## Sn2GeSe2S (Cm)
HSE06 results
V/N: 26.0 Å³/atom

## MgAl2Se4 (I-4)
Hartree-Fock results
V/N: 27.4 Å³/atom

## SrHN (Cmcm)
r2SCAN results
V/N: 15.0 Å³/atom

## hafnium diselenide (I-42d)
PBEsol results
V/N: 31.1 Å³/atom

## indium gallium aluminum phosphide (In2GaAlP4) (P-4m2)
PET-OMAD-S (machine-learned potential) results
V/N: 22.7 Å³/atom

## BaC2N2Se2 (C2/c)
r2SCAN results
V/N: 23.5 Å³/atom

## Pd2Si3 (P63/mmc)
HSEsol results
V/N: 15.3 Å³/atom

## KGeTaO5 (C2/c)
r2SCAN results
V/N: 13.7 Å³/atom
measured: KGeTaO5 (Pna21): volume = 15.31 Å³/atom (diffraction)